DFT results

| formula | space group | system | expt. | method | remark | result |
|---|---|---|---|---|---|---|
| AgCrS2 | R3m | -1% biaxial strain in the (0001) plane | AgCrS2 (R3m): ordered moment 2.66 μB (for Cr, at 1.5 K, by neutron diffraction, on a powder) | HSEsol | - | largest spin moment on one atom 2.762 μB |
| PbCdSeTe | R3m | (101̄0) in-plane biaxial strain of +2.4% | - | GGA-PBE | - | lattice constant c 21.80 Å; density 7.289 g/cm³; mean distance to the nearest neighbour 2.971 Å; shortest distance from Te to its first shell of neighbours 3.042 Å; longest distance from Te to its first shell of neighbours 3.233 Å; strain normal to the (10-10) plane -2.320 % |
| YAgZnP2 | P3m1 | - | - | GGA-PBEsol | - | shear modulus (Hill average) 42.38 GPa; Young's modulus (Hill average) 110.6 GPa; elastic constant C11 172.8 GPa; elastic constant C12 58.81 GPa; elastic constant C13 58.42 GPa |
| ordered CdS₀.₅Se₀.₅ | P4̄m2 | -1% [100] uniaxial strain | - | HSE06@PBE | - | computed band gap 1.5 eV |
| Ni3AuAg2 | P-3m1 | on the lattice of Ni3AuIn2 | - | GGA-PBE | - | resistivity times mean free path, ρλ (along c) 9.329 10⁻¹⁶ Ω m² |
| CoNiIn₂ | P4/mmm | (001) in-plane biaxial strain of -2.4% | - | GGA-PBEsol | - | lowest optical phonon at the zone centre (negative if imaginary) 115.2 cm⁻¹ |
| tantala | Pmm2 | - | Ta2O5 (phase not stated): density 8.02 g/cm³ | r2SCAN meta-GGA | - | lattice constant a 3.839 Å; lattice constant b 7.334 Å; lattice constant c 6.198 Å; density 8.410 g/cm³; mean distance to the nearest neighbour 1.937 Å; shortest distance from O to its first shell of neighbours 1.920 Å |
| PtNi₅ | Cmmm | +1% [001] uniaxial strain | - | GGA-PBE | - | volume 12 Å³ per atom |
| ordered Mg₀.₅Zn₀.₅O | P3m1 | (112̄0) in-plane biaxial strain of +1.5%, no out-of-plane cell relaxation | - | PBEsol+D3 | - | energy relative to the unstrained cell 4.444 meV/atom; mean in-plane stress, positive in tension 3.933 GPa |
| 2H-silver | - | - | - | rVV10 | - | density of states within about 0.2 eV of the Fermi level 0.294 states/eV per atom; mean Fermi velocity 13.19 10⁵ m/s |
| Ni₃Pt | Pm3̄m | in the unit cell of Ni₃Fe | - | PET-OMat-S (machine-learned potential) | - | bulk modulus 315 GPa |
| Zr₃TiO₆Te₂ | Pm | - | - | PET-OMat-S (machine-learned potential) | - | volume 17 Å³ per atom |
| SnBrCl | P4/nmm | - | - | GGA-PBE | - | energy of formation -0.9 eV per atom |
| τ-Zr₂Co₂₁B₆ | - | - | - | GGA-PBE | - | net moment 0.7 μB per atom |
| LaO | Fm-3m | on the lattice of CeO | - | GGA-PBEsol | doubtful | density of states within about 0.2 eV of the Fermi level 0.430 states/eV per atom |
| ZrTi₂N₃ | P2/m | +2.4% [010] uniaxial strain | - | GGA-PBEsol | - | density of states within about 0.4 eV of the Fermi level 0.412 states/eV per atom; energy relative to the unstrained cell 6.894 meV/atom; uniaxial stress, positive in tension 9.056 GPa |